Calculated properties

Q: What does DFT-HSE06 give for ordered Zn0.25Cd0.75S in P1, No. 1?
A: The computed energy band gap is 2.35 eV.

Q: What does DFT-r2SCAN give for CoFe in Pm-3m, No. 221 (remark: doubtful: it includes the strain energy of another functional's geometry)?
A: The total-energy difference E − E_Cmmm is -95.62 meV per atom.

Q: What does DFT-r2SCAN give for cubic Rb3Bi (under uniaxial strain of +1.6% in the [110] direction, other dimensions fixed)?
A: The average nearest-neighbour interatomic distance is 3.897 Å, the d_min(Rb–first shell) is 3.896 Å and the maximum first-shell Rb–neighbour separation r_max is 3.944 Å.

Task: estimate the DFT (LDA) result for TlI-type SnS.
Answer: computed Eg (direct) 0.566 eV
As measured, SnS (alpha-SnS, orthorhombic Pnma) has a smallest direct gap of 1.3 eV (single crystal, 300 K, spectroscopic ellipsometry).